Computed values

Crystal  Symmetry  Case  Method  Remark  Result  expt.
Nb3Au2  I4/mmm  Ir substituting for Au, 10% Ir  DFT (r2SCAN)  -  lattice constant a 3.391 Å; lattice constant c 15.32 Å; mean distance from the doped site to its 14 nearest neighbours 3.016 Å; change in volume per atom -0.361 %  -
GaAl₂N₂P  P3m1  (11-20) surface, thickness t = 5.0 Å  DFT (r2SCAN)  -  ionization energy 5.3 eV  -
RbLi2F3  Immm  (100) surface, 9.6 Å film  hybrid DFT (HSE06)  -  surface energy 0.4 J/m²  -
CeRu₄Sn₆  I-42m  -  DFT (r2SCAN)  -  lattice constant a 6.882 Å; lattice constant c 9.796 Å; density 8.996 g/cm³; mean distance to the nearest neighbour 2.658 Å; shortest distance between two atoms 2.588 Å  a = 6.881, c = 9.752 Å (tetragonal, non-centrosymmetric, single crystal, diffraction)
Li₂SrSe₂  P-3m1  (11-20) surface, thickness t = 12.9 Å  MACE-MPA-0 (machine-learned potential)  -  surface energy 0.5 J/m²  -
YAuIn  P31m  neutral In-on-Y antisite (InY), 27-atom cell, μi = μi(pure element)  hybrid DFT (HSE06)  doubtful: it includes the strain energy of another functional's geometry  formation energy 2.0 eV  -
Ba₃Cr₂O₈ (barium chromate(V))  R-3m  -  DFT (PBEsol)  doubtful: the cells may differ in a second way, such as a distortion that only some of them made, so their differences needn't come from the stated change  density of states within about 0.4 eV of the Fermi level 0.398 states/eV per atom  -
HfV₂MoO₁₀  Pmn2₁  Nb replacing vanadium (Nb_{V}) (site 2 of 2), 1 of 4 replaced  hybrid DFT (HSE06)  -  substitution energy -0.6 eV  -
Mg₁₂La₆Zn₆AsP₁₇  P31m  -  DSH+SOC  -  calculated widest gap near the Fermi level 1.092 eV; calculated gap between filled and empty levels 1.092 eV  -
Ta₃NbRu₂  Amm2  -  hybrid DFT (HSE06)  -  shear modulus (Hill average) 95.46 GPa; Young's modulus (Hill average) 254.4 GPa; highest zone-centre vibration of the computed cell 250.2 cm⁻¹; energy of mixing from Ta2Ru and Nb2Ru in the I4/mmm structure -2.999 meV/atom; Poisson's ratio (Hill average) 0.333; longitudinal speed of sound in a polycrystal 5.188 km/s  -
Zr2TiS6  C2/m  sheet, 1 layer  DFT (r2SCAN)  doubtful: it includes the strain energy of another functional's geometry  formation energy -1.7 eV per atom  -
chalcopyrite copper gallium ditelluride  -  Pb replacing Cu (PbCu), +2% biaxial strain in the (001) plane, 1/8 doping  vdW-DF-cx  doubtful: it includes the strain energy of another functional's geometry  substitution energy 1.5 eV  -
WOCl4  I4  V substituting for W, 1 in 5  r2SCAN+rVV10  -  net spin moment of the cell 1 μB; largest spin moment on one atom 0.200 μB  -
Hf₃Zr₂C₂N₃  I4mm  (110) surface, thickness t = 6.8 Å  r2SCAN+SOC  doubtful: it includes the strain energy of another functional's geometry  surface energy 1.7 J/m²  -
Ga₄AlP₄As  I-4m2  (100) surface, thickness t = 7.8 Å  hybrid DFT (HSE06)  -  surface energy 0.8 J/m²  -
Sc₃Te₂S₂  C2/m  (110) surface, thickness t = 10.7 Å  HSE12s  -  density of states within about 0.2 eV of the Fermi level 0.203 states/eV per atom  -